First-principles data

Ba$_2$WO$_3$F$_4$ (Cc) by PBEsol → average volume per atom 15.4 A^3/atom [experimental value: volume = 15.59 Å³/atom (diffraction)]
Ir$_3$PtB$_8$ (Fmm2) by r²SCAN → average volume per atom 9.7 A^3/atom
NiPS (Pca2$_1$) by MACE-MPA-0 (machine-learned potential) → average volume per atom 14.4 A^3/atom [experimental value: NiPS (P213): volume = 14.16 Å³/atom (diffraction)]
V3Al (Fm-3m) by PET-OMAD-S (machine-learned potential) → average volume per atom 13.4 A^3/atom